Simulation summary

Sr$_3$Ga$_3$Ge$_2$TaO$_{14}$ (space group P321), +3% equibiaxial strain in (0001) by DD-r2SCANH → calculated E$_g$ 6.7 eV
C$_6$H$_{12}$CuN$_2$O$_8$ (space group P-1) by HSE06+D3(BJ) → calculated E$_g$ 4.1 eV
CdMnSSe (space group Pmm2), magnetic moments reversed on every other (010) plane by revPBE0 → calculated E$_g$ 2.9 eV
Ca$_2$CdPBi (space group Cmc2$_1$) by GW (G0W0 from r2SCAN) → calculated E$_g$ 1.1 eV
Zn4Sn3SiP8 (space group C2) by vdW-DF3-opt2 → calculated E$_g$ 1.1 eV
AgCuHgGeTe$_4$ (space group Ama2) by N12 → calculated E$_g$ 0.0 eV
CuNbO$_3$ (space group P2$_1$/c), -2% equibiaxial strain in (001) by HSE12s → calculated E$_g$ 2.0 eV [expt.: unstrained CuNbO3 (phase not stated): band gap 2.0 eV (approximate)]
C$_6$H$_4$S$_4$ (space group P2$_1$/c), P = 1.5 GPa by HISS → calculated E$_g$ 2.4 eV
Zr4N2O5 (space group I4cm), -2% biaxial strain in the (110) plane by DD-r2SCANH → calculated E$_g$ 3.9 eV
C15 LaNi$_2$ (space group Fd-3m) by HSE06 hybrid DFT → calculated E$_g$ 0.0 eV [expt.: LaNi2 (phase not stated): band gap 0 eV (a metal, no gap)]
SrCl$_2$ (space group P6$_3$/mmc) by DSH → calculated E$_g$ 6.4 eV [expt.: SrCl2 (Fm-3m): band gap 7.5 eV (Cl K and L2)]
Ba3OS2 (space group P-3m1), P3m1 order with 17% unlike pairs by r2SCAN0 → calculated E$_g$ 3.9 eV
Zr$_2$SnSSe$_5$ (space group Cm), -0.8% equibiaxial strain in (001) by DFT-LDA → calculated E$_g$ 0.0 eV
NbW$_7$ (space group P4/mmm), P = 4 GPa by HSE06 hybrid DFT → calculated E$_g$ 0.0 eV
aluminum trichloride (space group No. 15), at 2 GPa by HSE06+D3(BJ) → calculated E$_g$ 5.6 eV
Y$_2$TaMoCSi$_2$ (space group Cm) by HSE06 hybrid DFT → calculated E$_g$ 0.0 eV